DFT results

Al₇ZnRu₅ (space group P4/nmm); r2SCAN meta-GGA; mass per unit volume: 7.16 g/cm3; E_compound − E_competing phases: 29 meV per atom; E_coh: 5.15 eV per atom; electronic density of states at the Fermi level N(EF): 0.25 per eV per atom
Sn₄CuIr₃ (space group Pmn2₁), (010) surface, slab: large; the study of adsorption in BEEF-vdW (on RPBE's structures); Bayesian error estimate σ for the adsorption energy of hydrogen (BEEF-vdW): 0.09 eV; Bayesian error estimate σ for the adsorption energy of sulfur (BEEF-vdW): 0.18 eV; BEEF-vdW ensemble standard deviation of E_ads(H) − E_ads(S): 0.17 eV
Al₂CuPt (space group Fm3̄m); DFT (PBEsol); E_f: -0.65 eV per atom
Hf₂Sc₃B₄N₃ (space group P3m1); r2SCAN meta-GGA; net spin moment: 0.00 μ_B/atom
FeScB₂ (space group Pnma), (011) surface; r2SCAN meta-GGA; surface energy per unit area: 2.87 J m-2
ilmenite-type sodium bismuthate; r2SCAN meta-GGA; mean atomic volume: 14.3 Å3/atom; vs lab value: volume = 14.31 Å³/atom (diffraction)
ScRe3N6 (space group P63/mcm); r2SCAN meta-GGA; computed smallest direct gap: 0.21 eV
InMgAsTe (space group R3m); HSE06 hybrid DFT; computed smallest direct gap: 0.89 eV; bandgap calculated with spin–orbit coupling (SOC): 0.76 eV